Calculated properties

Zn2BeMnO4 in #121 by r²SCAN+rVV10 -> average volume per atom 10.5 Å3/atom
LiLaO2 in #166 by MACE-MPA-0 (machine-learned potential) -> average volume per atom 18.0 Å3/atom
Au2RhRu in #119 by HSE06 -> average volume per atom 15.3 Å3/atom
PdB in #63 by r²SCAN-L (remark: doubtful: it relaxed to a cell whose proportions differ from the given one's by over 8%) -> average volume per atom 10.9 Å3/atom
PbZnTe2 in Cm by r²SCAN+rVV10 -> average volume per atom 34.2 Å3/atom
TiSi3C4 in P3m1, +0.8% uniaxial strain along [0001] by r2SCAN -> average volume per atom 11.1 Å3/atom
GaLiSe2 in #122 by rSCAN -> average volume per atom 23.3 Å3/atom [lab value: GaLiSe2 (Pna21): volume 22.98 Å³/atom (diffraction)]
Ge4AsP3 in #107 by PBEsol -> average volume per atom 18.1 Å3/atom
GeSi3O8 in Cmmm by PET-MAD-S 1.6 (machine-learned potential) -> average volume per atom 8.2 Å3/atom
Cu2PtZr in #123 by SevenNet-l3i5 (machine-learned potential) -> average volume per atom 15.5 Å3/atom
RhKSe2 in #160 by PET-OMat-S (machine-learned potential) -> average volume per atom 23.5 Å3/atom
CuAu-ordered GaAlAs2 in P-4m2 by PBEsol -> average volume per atom 23.0 Å3/atom
CuAu3 in #25 by r²SCAN+rVV10+SOC -> average volume per atom 15.9 Å3/atom [lab value: CuAu3 (Pm-3m): volume 17.07 Å³/atom (diffraction)]
CuNi2Hf in #123 by PBEsol -> average volume per atom 13.1 Å3/atom
ZnMgS2 in #33 by r²SCAN+D4 -> average volume per atom 20.9 Å3/atom
Al3NiCoRu in #99, under biaxial strain of -2% in the (001) plane by PET-OMat-S (machine-learned potential) -> average volume per atom 12.2 Å3/atom
CdMg2Se3 in Immm by PET-MAD-S 1.6 (machine-learned potential) -> average volume per atom 21.4 Å3/atom
BaBO3 in #1 by SCAN+rVV10 -> average volume per atom 15.2 Å3/atom
Zn3AgIr2 in #65 by HSE06 -> average volume per atom 14.2 Å3/atom
ZnCN2 in R-3m by r²SCAN+rVV10 -> average volume per atom 10.5 Å3/atom [lab value: ZnCN2 (I-42d): volume 13.16 Å³/atom (293 K, diffraction)]
B2 AlPd, under biaxial strain of +2.4% in the (001) plane by EAM (force field) -> average volume per atom 15.6 Å3/atom
SrBaFr2F6 in #225, under biaxial strain of -2% in the (111) plane by r2SCAN (remark: doubtful: the cell may not be fully relaxed) -> average volume per atom 23.6 Å3/atom
PtSnHfSe6 in #146, under biaxial strain of -1.2% in the (0001) plane by PET-OMat-S+D3(BJ) (machine-learned potential) -> average volume per atom 23.4 Å3/atom
SrCO3 in #44 by PBEsol -> average volume per atom 13.5 Å3/atom [lab value: SrCO3 (Pnma): volume 12.95 Å³/atom (diffraction)]